Sc3AlInN5 in Imm2 by DFT (PBEsol) (remark: doubtful) → relative permittivity ε$_{r}$ (electronic contribution, averaged over directions) 9.007, n$_{∞}$ (orientational average) 3.001
O6 Sr2 Ti1 Zr1 in P4mm by DFT (PBEsol) → relative permittivity ε$_{r}$ (electronic contribution, averaged over directions) 5.023, n$_{∞}$ (orientational average) 2.241, extraordinary minus ordinary refractive index -0.081
Mg2Si2AsP3 in C2 by DFT (PBEsol) (remark: doubtful) → relative permittivity ε$_{r}$ (electronic contribution, averaged over directions) 9.238, n$_{∞}$ (orientational average) 3.039
F12 In1 Sc1 Y2 in I$\bar{4}$2m by DFT (PBEsol) → relative permittivity ε$_{r}$ (electronic contribution, averaged over directions) 2.092, n$_{∞}$ (orientational average) 1.446, extraordinary minus ordinary refractive index -0.004
Ge4 N8 Si1 Sn1 in Pm by r2SCAN meta-GGA → relative permittivity ε$_{r}$ (electronic contribution, averaged over directions) 4.881, n$_{∞}$ (orientational average) 2.209
ilmenite-type LiNbO3 in R-3 by DFT (PBEsol) → relative permittivity ε$_{r}$ (electronic contribution, averaged over directions) 4.504, n$_{∞}$ (orientational average) 2.122, extraordinary minus ordinary refractive index -0.420 [measured: LiNbO3 (R3c): electronic permittivity = 4.5 (single crystal, at 1060 nm, square of refractive index at 1.06 um), refractive index = 2.286 (single crystal, n0), size of the birefringence = 0.09 (single crystal, at 589 nm)]
Ca3 F8 Mg1 in Pm$\bar{3}$m by DFT (PBEsol) → relative permittivity ε$_{r}$ (electronic contribution, averaged over directions) 2.299, n$_{∞}$ (orientational average) 1.516, extraordinary minus ordinary refractive index 0.000
Al2 Cl3 Ga2 P3 in C2 by DFT (PBEsol) (remark: doubtful) → relative permittivity ε$_{r}$ (electronic contribution, averaged over directions) 8.914, n$_{∞}$ (orientational average) 2.986
Li4ClF3 in Pm-3m by r2SCAN meta-GGA → relative permittivity ε$_{r}$ (electronic contribution, averaged over directions) 2.232, n$_{∞}$ (orientational average) 1.494, extraordinary minus ordinary refractive index 0.000
B2 N1 P1 in R3m by DFT-LDA → relative permittivity ε$_{r}$ (electronic contribution, averaged over directions) 7.672, n$_{∞}$ (orientational average) 2.770
chalcopyrite AgAlTe$_{2}$ by DFT (PBE) (remark: doubtful) → relative permittivity ε$_{r}$ (electronic contribution, averaged over directions) 8.854, n$_{∞}$ (orientational average) 2.976
Al1 Ga3 In2 N6 in P31m by DFT (PBEsol) (remark: doubtful) → relative permittivity ε$_{r}$ (electronic contribution, averaged over directions) 6.498, n$_{∞}$ (orientational average) 2.549
Ge2 N4 Si1 in I$\bar{4}$2d by r²SCAN+D3(BJ) → relative permittivity ε$_{r}$ (electronic contribution, averaged over directions) 4.992
Cd2 Hf1 O6 Si1 in Cm by DFT (PBEsol) → relative permittivity ε$_{r}$ (electronic contribution, averaged over directions) 4.979, n$_{∞}$ (orientational average) 2.231
rock-salt LiBr in Fm$\bar{3}$m by DFT (PBE) → relative permittivity ε$_{r}$ (electronic contribution, averaged over directions) 3.419, n$_{∞}$ (orientational average) 1.849, extraordinary minus ordinary refractive index 0.000 [measured: electronic permittivity = 3.17, refractive index = 1.784 (at 589.3 nm)]
Al1 Ga3 H12 in R$\bar{3}$m by DFT (PBEsol) → relative permittivity ε$_{r}$ (electronic contribution, averaged over directions) 5.820, n$_{∞}$ (orientational average) 2.413
MgAl2S4 in Fd-3m by DFT (PBEsol) → relative permittivity ε$_{r}$ (electronic contribution, averaged over directions) 5.676, n$_{∞}$ (orientational average) 2.382, extraordinary minus ordinary refractive index 0.000
Al3GaN4 in P-43m by DFT (PBE) → relative permittivity ε$_{r}$ (electronic contribution, averaged over directions) 4.911
Al1 As1 Ga3 P3 in R3m by DFT (PBEsol) (remark: doubtful) → relative permittivity ε$_{r}$ (electronic contribution, averaged over directions) 10.55, n$_{∞}$ (orientational average) 3.249
Ga2AlP3 in I-4m2 by r2SCAN meta-GGA → relative permittivity ε$_{r}$ (electronic contribution, averaged over directions) 8.649, n$_{∞}$ (orientational average) 2.941
SiGe5N8 in R-3m by DFT (PBEsol) → relative permittivity ε$_{r}$ (electronic contribution, averaged over directions) 6.559, n$_{∞}$ (orientational average) 2.561, extraordinary minus ordinary refractive index -0.020
O6 Pb2 Ti1 Zr1 in I4mm by DFT (PBE) (remark: doubtful) → relative permittivity ε$_{r}$ (electronic contribution, averaged over directions) 6.412, n$_{∞}$ (orientational average) 2.532, extraordinary minus ordinary refractive index -0.073 [measured: PbZr0.5Ti0.5O3 (alloy, P4mm): refractive index = 2.54 (film, ellipsometry at 633 nm); PbZr0.5Ti0.5O3 (perovskite, P4mm): electronic permittivity = 5.64 (film, spectroscopic ellipsometry)]
Br2 Cl1 Sc1 in Pm by DFT (PBEsol) → relative permittivity ε$_{r}$ (electronic contribution, averaged over directions) 3.664, n$_{∞}$ (orientational average) 1.914
K1 Li1 Nb2 O6 in C2 by DFT (PBEsol) → relative permittivity ε$_{r}$ (electronic contribution, averaged over directions) 4.054, n$_{∞}$ (orientational average) 2.013
O6 Sn1 Sr2 Zr1 in P4/mmm by DFT (PBEsol) → relative permittivity ε$_{r}$ (electronic contribution, averaged over directions) 4.354, n$_{∞}$ (orientational average) 2.087, extraordinary minus ordinary refractive index -0.002
Ge2 Hf1 N8 Si3 in Pm by DFT (PBEsol) → relative permittivity ε$_{r}$ (electronic contribution, averaged over directions) 5.190, n$_{∞}$ (orientational average) 2.278
MgZn2CdO4 in Pm by DFT (PBEsol) (remark: doubtful) → relative permittivity ε$_{r}$ (electronic contribution, averaged over directions) 5.275, n$_{∞}$ (orientational average) 2.297
Al2 B2 Ga1 N6 Sc1 in Cm by DFT (PBE) → relative permittivity ε$_{r}$ (electronic contribution, averaged over directions) 5.686, n$_{∞}$ (orientational average) 2.385
Ge1 N4 Si2 in Pm by DFT (PBEsol) → relative permittivity ε$_{r}$ (electronic contribution, averaged over directions) 4.577
TiSiO4 in I41md by DFT (PBEsol) → relative permittivity ε$_{r}$ (electronic contribution, averaged over directions) 5.903, n$_{∞}$ (orientational average) 2.430
Ag2 F3 N3 Nb2 in C2 by DFT (PBEsol) (remark: doubtful) → relative permittivity ε$_{r}$ (electronic contribution, averaged over directions) 8.819, n$_{∞}$ (orientational average) 2.970
Ac4 Br3 Cl1 O4 in I4mm by r2SCAN meta-GGA → relative permittivity ε$_{r}$ (electronic contribution, averaged over directions) 3.984, n$_{∞}$ (orientational average) 1.996, extraordinary minus ordinary refractive index -0.038